Simulation summary

Task: estimate the HSE06+BSE result for magnesium oxide.
Answer: 589 nm reflectivity 8.103 % and real part of the complex refractive index at 589 nm 1.796
When MgO (Fm-3m) is measured, the refractive index is 1.736 (fcc, at 589 nm).

Task: estimate the HSE06 result for antimony at the sulfur position (next to 4 Cd) in Cd3HgS4 in #115 (1 in 16) (remark: doubtful).
Answer: calculated maximum bandgap in the neighbourhood of the Fermi energy 0.343 eV, net μ_spin per cell 1 μB and maximum atom-resolved spin moment 0.432 μB

Task: estimate the MACE-MPA-0 (machine-learned potential) result for TaPd2Au6 in #12.
Answer: average volume per atom 17.3 Å³ per atom

Q: What does PET-OMat-S (machine-learned potential) give for Hf6FeCo2N6 in #69?
A: The GH is 136.3 GPa, the Young's modulus (Voigt–Reuss–Hill average) is 343.6 GPa, the frequency of the highest optical mode at Γ in the computed cell is 618.2 1/cm, the mixing enthalpy with respect to I4/mmm Hf2CoN2 and I4/mmm Hf2FeN2 is 2.298 meV per atom, the Poisson's ratio (Hill) is 0.261 and the polycrystalline longitudinal elastic wave velocity vl is 5.792 km/s.

Q: What does HSE06 give for phosphorus at the selenium position (5-fold site) in barium triselenide in #63 (1 in 24)?
A: The calculated maximum bandgap in the neighbourhood of the Fermi energy is 1.014 eV, the calculated HOMO-LUMO gap is 1.014 eV, the net μ_spin per cell is 1 μB and the maximum atom-resolved spin moment is 0.290 μB.
When undoped BaSe3 (P-421m) is measured, the band gap is 1.6 eV (powder, optical absorption edge).

Task: estimate the PET-OMat-S (machine-learned potential) result for the (11-20) face of molybdenum dinitride in #187 (5.8 Å film).
Answer: surface energy σ 2.50 J m⁻²

Task: estimate the HSE06+D3(BJ) result for an atomically thin sheet of Zr3TaSe7Te in #8 (1 layer).
Answer: average DOS within approximately ±0.2 eV of the Fermi level 0.220 states/eV per atom

Task: estimate the mBEEF result for CaPt3B in #187.
Answer: average DOS within approximately ±0.4 eV of the Fermi level 0.205 states/eV per atom

Task: estimate the PBEsol result for the (110) face of ZrTi3Nb3 in #11 (7.7 Å film).
Answer: surface energy σ 2.15 J m⁻²

Q: What does HSE06 give for Ti4Mo in #11?
A: The calculated energy band gap is 0.00 eV.

Task: estimate the r2SCAN+rVV10 result for silver at the cadmium position (site 2 of 3) in CdZnTe2 in #5 (1 in 9).
Answer: energy of substitution 1.41 eV

Q: What does TASK give for an atomically thin sheet of SnZnSSe in #156 (1 layer)?
A: The calculated lowest direct bandgap is 3.123 eV.

Task: estimate the HSE03 result for the (10-11) face of Rh2Pd3 in #166 (9.4 Å film).
Answer: E_vac − EF 4.95 eV

Task: estimate the HISS result for a (100)-cut slab of nickel disulfide (about 9 Å thick, with O for the outermost S).
Answer: E_vac − EF 5.92 eV

Q: What does HSE06 give for NaLi3H4Se4 in #3?
A: The average volume per atom is 20.0 Å³ per atom.

Task: estimate the HISS result for the (11-20) face of CdZn4Se2Te3 in #160 (6.3 Å film).
Answer: ionization energy 6.21 eV

Q: What does r2SCAN+rVV10 give for zinc at the gold position in Lu2Au2In in #127 (1 in 12)?
A: The energy of substitution is 1.01 eV.

Task: estimate the PBEsol result for the (11-20) face of TiCoSi4 in #166 (5.4 Å film).
Answer: E_vac − EF 4.54 eV

Task: estimate the GW (G0W0@PBEsol) result for Ga8Te3SeS4 in #1.
Answer: calculated maximum bandgap in the neighbourhood of the Fermi energy 1.705 eV and calculated HOMO-LUMO gap 1.705 eV

Q: What does HSE12s give for the (100) face of Ga3Al2N2P3 in #119 (7.2 Å film) (remark: doubtful: it includes the strain energy of another functional's geometry)?
A: The surface energy σ is 0.83 J m⁻².

Task: estimate the rev-vdW-DF2 result for Hf3ZrS4Te4 in #6.
Answer: enthalpy of formation -1.27 eV per atom

Task: estimate the PBEsol result for the (11-20) face of AgZn2Ga in #160 (7.3 Å film).
Answer: E_vac − EF 4.18 eV

Q: What does MACE-MPA-0+D3(BJ) (machine-learned potential) give for AlGa3Ge2O10 in #8?
A: The enthalpy of formation is -2.15 eV per atom.

Task: estimate the SOGGA result for the (110) face of BaCaZn in #123 (8.2 Å film).
Answer: calculated energy band gap 0.00 eV

Q: What does HSE06 give for a neutral Pd vacancy in Sc4Ru3Pd in P4/mmm (32-atom cell, from the pure elements) (remark: doubtful: it includes the strain energy of another functional's geometry)?
A: The formation enthalpy is 2.76 eV.

Task: estimate the HSE06 result for the (110) face of Mg3Pd2In in #123 (6.6 Å film) (remark: doubtful).
Answer: E_vac − EF 3.95 eV

Q: What does r2SCAN give for neutral interstitial oxygen in SiSn in #25 (24-atom cell, Si-rich)?
A: The formation enthalpy is -3.52 eV.

Q: What does r2SCAN+rVV10 give for the (110) face of lanthanum dititanate in #12 (17.3 Å film)?
A: The CBM depth below vacuum is 1.96 eV.

Task: estimate the HISS result for LaRhGa4SiGe in P4mm.
Answer: bulk modulus K 103 GPa

Q: What does PBEsol give for YTaN2 in #166?
A: The calculated energy band gap is 0.00 eV.

Q: What does HSE06 give for a (10-10) film of La3Pd6Zn2Al (about 10 Å thick (on the ordered crystal's own axes))?
A: The average DOS within approximately ±0.2 eV of the Fermi level is 0.432 states/eV per atom.

Task: estimate the r2SCAN result for the (010) face of Sr4O3F2 in #12 (5.4 Å film).
Answer: ionization energy 3.28 eV